Calculated properties

With r2SCAN, we obtain for ordered ZnGeAs0.5P1.5 [C2] (at 6 GPa) a unit-cell parameter a of 11.89 angstrom, a b-axis lattice constant of 5.373 angstrom, a c-axis length of 5.394 angstrom, a theoretical density of 4.791 g/cm3, a mean NN distance of 2.305 angstrom and a shortest bond length from As to its first coordination sphere of 2.375 angstrom.
Calculations on Hf2Mg3O7 [Cmc2_1] (+1.5% isotropic strain within the (001) plane) with r2SCAN yield a unit-cell parameter a of 18.77 angstrom, a b-axis lattice constant of 5.404 angstrom, a c-axis length of 5.391 angstrom, a theoretical density of 6.583 g/cm3, a mean NN distance of 2.028 angstrom and a shortest bond length from Hf to its first coordination sphere of 2.043 angstrom.
With r2SCAN, we obtain for Mo3NbTaTi [Cmm2] a unit-cell parameter a of 3.217 angstrom, a b-axis lattice constant of 4.621 angstrom, a c-axis length of 13.27 angstrom, a theoretical density of 10.26 g/cm3, a mean NN distance of 2.723 angstrom and a shortest bond length from Ta to its first coordination sphere of 2.746 angstrom.
Calculations on B4DyFe4 [P4_2/n] with PBE yield a unit-cell parameter a of 6.940 angstrom and a c-axis length of 3.815 angstrom.
Calculations on S5Se5Sn3Ti2 [P3m1] (+3% isotropic strain within the (0001) plane) with PBE+D3(BJ) yield a unit-cell parameter a of 3.753 angstrom, a c-axis length of 28.48 angstrom, a theoretical density of 4.813 g/cm3, a mean NN distance of 2.603 angstrom, a shortest bond length from S to its first coordination sphere of 2.467 angstrom and a maximum distance from S to its first-shell neighbors of 2.613 angstrom.
With r2SCAN, we obtain for C54 Si2Ti (at 5 GPa) a unit-cell parameter a of 4.732 angstrom, a b-axis lattice constant of 8.132 angstrom, a c-axis length of 8.450 angstrom, a theoretical density of 4.251 g/cm3, a mean NN distance of 2.506 angstrom and a shortest bond length from Ti to its first coordination sphere of 2.523 angstrom. Measurements on Si2Ti (Fddd) find a = 4.8, b = 8.27, c = 8.55 Å (quoted from Rosenkranz and Frommeyer, on the paper's own axes). Measurements on Si2Ti (orthorhombic, Fddd) at ambient pressure find a density of 3.9 g/cm³.
With PBEsol, we obtain for 2H-CuInO2 (-1.6% isotropic strain within the (11-20) plane) a unit-cell parameter a of 3.286 angstrom, a c-axis length of 11.35 angstrom, a theoretical density of 6.475 g/cm3, a mean NN distance of 1.893 angstrom, a shortest bond length from In to its first coordination sphere of 2.156 angstrom and a maximum distance from In to its first-shell neighbors of 2.183 angstrom.
Calculations on C3Li2Sn2 [R3m] (at 6 GPa) with PBEsol yield a unit-cell parameter a of 3.424 angstrom, a c-axis length of 27.07 angstrom, a theoretical density of 5.207 g/cm3, a mean NN distance of 2.122 angstrom, a shortest bond length from Sn to its first coordination sphere of 2.092 angstrom and a maximum distance from Sn to its first-shell neighbors of 2.182 angstrom.